DFT results

| Crystal | Functional | Atomic volume [A^3/atom] | experimental value |
|---|---|---|---|
| omega-zirconium | DFT-r2SCAN | 23 | Zr (Im-3m): volume = 23.72 Å³/atom (diffraction) |